Simulation summary

Within PBE+D3(BJ), the O_N defect (site 2 of 6) in trigonal AlInN2 (P3m1) (site fraction 1/24) is found to have a lattice parameter along the a axis of 3.046 angstrom, a lattice parameter c of 16.07 angstrom, an average bond length at the dopant site (6 nearest neighbors) of 2.274 angstrom and a per-atom volume change ΔV/V0 of 0.643 %.

A neutral Au-on-Cu antisite (12-fold site) in AuCuSb (Pmm2) (24-atom cell) was studied in DFT-PBEsol, where its average outward relaxation of the first-neighbor shell around the defect equals 0.075 angstrom and its maximum host-atom displacement equals 0.370 angstrom.

A sheet of Re3Te2Se2Br (P-1) (1 layer) was studied in PBE+D3(BJ), where its average nearest-neighbor distance equals 2.570 angstrom, its thickness between the outermost atoms equals 8.304 angstrom, its lattice parameter along the a axis equals 6.664 angstrom and its unit-cell parameter b equals 6.826 angstrom.

LiNiAl2 (Fm-3m) was studied in DFT-PBE, where its lattice parameter along the a axis equals 5.896 angstrom, its volumetric mass density equals 3.875 g/cm³, its average nearest-neighbor distance equals 2.553 angstrom and its minimum nearest-neighbour distance equals 2.553 angstrom.

Within DFT (r2SCAN), a (100) slab of TiAl3-type VPt3 (7.7 Å thick) is found to have an electronic DOS in a window of about ±0.2 eV centered on the Fermi energy of 0.910 states/eV per atom, a spin polarization P close to the Fermi level of 34.73 % and a maximum spin magnetic moment on a single atom of 1.645 Bohr magnetons.

Within vdW-DF-cx, a neutral Se vacancy (site 5 of 6) in TiMoSSe3 (P3m1) (36-atom cell) is found to have an electronic DOS in a window of about ±0.4 eV centered on the Fermi energy of 0.344 states/eV per atom.

rocksalt ScSb was studied in DFT-PBE, where its enthalpy of formation equals -0.94 eV/atom. In the lab, ScSb (Fm-3m) shows a formation enthalpy of -224 kJ/mol (298 K, direct synthesis calorimetry).

Within DFT-PBE, the Ga_In defect (4-fold site) in rhombohedral In2CS (R3m) (site fraction 1/26) is found to have a ΔE_sub of -0.50 eV.

monoclinic Pd3Pt2NiSi3 (Pm) was studied in DFT (r2SCAN), where its electronic DOS in a window of about ±0.4 eV centered on the Fermi energy equals 0.227 states/eV per atom.

tetragonal Na2InAgH4O4 (I-42m) was studied in DFT-PBE, where its volumetric mass density equals 3.724 g/cm³, its average nearest-neighbor distance equals 1.483 angstrom, its lattice parameter along the a axis equals 6.798 angstrom, its lattice parameter c equals 6.497 angstrom, its mean separation ⟨d⟩ between indium and its 14 closest neighbors equals 2.846 angstrom and its mean separation ⟨d⟩ between silver and its 14 closest neighbors equals 2.812 angstrom.

monoclinic MgHfTiO5 (C2/m) was studied in DFT-PBEsol (remark: doubtful), where its effective mass of electrons equals 3.25 m0.

Within PET-OMAD-S (machine-learned potential), monoclinic CuGaSeTe (Cc) is found to have a bulk elastic modulus of 59 GPa.